monoclinic NiAg2CuO4 (P2/m), biaxially strained by +1% in the (001) plane, cell otherwise fixed | DFT-PBEsol | magnetic moment per atom 0.09 μ_B/atom
triclinic CrV2S4 (P-1) | DFT-PBEsol | magnetic moment per atom 0.00 μ_B/atom
FeCoPtMn5 (Pmm2), on the lattice of FeCoPtNi5 | DFT-PBEsol (remark: doubtful) | magnetic moment per atom 0.16 μ_B/atom
tetragonal MnCuZn6 (P4/mmm), (001) biaxial strain, ε = +1% | OFR2 | magnetic moment per atom 0.40 μ_B/atom
Ti2NbTe4 (C2/m), +1.5% biaxial strain in the (001) plane | DFT (r2SCAN) | magnetic moment per atom 0.36 μ_B/atom
rhombohedral LiMnC2O6 (R-3) | rMS-RPBEl | magnetic moment per atom 0.40 μ_B/atom
tetragonal Mn4CoPtNi4 (P4/m), biaxially strained by +3% in the (001) plane, cell otherwise fixed | hybrid DFT (HSE06) (remark: not the ground state) | magnetic moment per atom 2.09 μ_B/atom
full-Heusler Co2MnGa | SOGGA (remark: doubtful: the result may owe much to the strain of another method's geometry) | magnetic moment per atom 1.02 μ_B/atom; vs experiment: saturation moment per atom 1.012 μB (L21 full Heusler (Cu2MnAl type), magnetometry)
cubic RhCo7 (Fm-3m), (001) biaxial strain, ε = +3% | SOGGA | magnetic moment per atom 1.57 μ_B/atom
monoclinic MnTiVSe4 (Cm), UUDD spin arrangement | mBEEF | magnetic moment per atom 0.00 μ_B/atom
rhombohedral Mg2MnGa3 (R-3m) | r2SCAN+rVV10 | magnetic moment per atom 0.00 μ_B/atom
PuRhGa (P-62m) | DFT-PBEsol (remark: not the ground state) | magnetic moment per atom 1.67 μ_B/atom